Computed values

NASICON-type RbTi2(PO4)3 was studied in rev-vdW-DF2, where its lattice constant a equals 8.357 Å and its lattice constant c equals 23.774 Å. Measurements on it find a = 8.29, c = 23.53 Å (295 K, diffraction).
Within revPBE, cobalt triphosphide skutterudite is found to have an isotropic shear modulus of 114 GPa, an isotropic Young's modulus of 271 GPa, an isotropic Poisson's ratio of 0.185, an elastic constant C11 of 305 GPa, an elastic constant C12 of 62.5 GPa and an elastic constant C13 of 62.5 GPa.
Within GGA-PBEsol, C15 LaPt2 (space group Fd-3m) is found to have a volume of 19.4 Å³/atom. When it is measured, the volume is 19.43 Å³/atom (diffraction).
Within MACE-MPA-0 (a learned potential that was trained on PBE), at its own relaxed structure and not DFT's, full-Heusler Mn2VAl is found to have a volume of 12.2 Å³/atom.
cubic scandium(III) fluoride was studied in HSE06+D3, where its volume equals 16.2 Å³/atom. Experimentally, it has a volume of 16.15 Å³/atom (300 K, diffraction).
RbSc(SeO3)2 (space group P63mc) (at the r2SCAN geometry) was studied in G0W0 from r²SCAN, plus r²SCAN's shift by spin-orbit coupling, where its calculated least direct gap equals 7.37 eV. Experiment gives it an optical gap of 4.9 eV (298 K, UV-vis diffuse reflectance).
samarium sesquioxide (Sm2O3) (space group C2/m) (at the r2SCAN geometry) was studied in LC-ωPBE (remark: 4f levels left out), where its calculated least direct gap equals 10.87 eV. In experiments on Sm2O3 (B-form, C2/m), the optical gap is 5.04 eV (film, 298 K, UV absorption edge).
Within MS2, Heusler Ni2TiGa (space group Fm-3m) is found to have an energy of formation of -0.55 eV/atom. Experiment gives it a formation enthalpy of -170 kJ/mol (give or take 0.023, by high-temperature direct reaction calorimetry).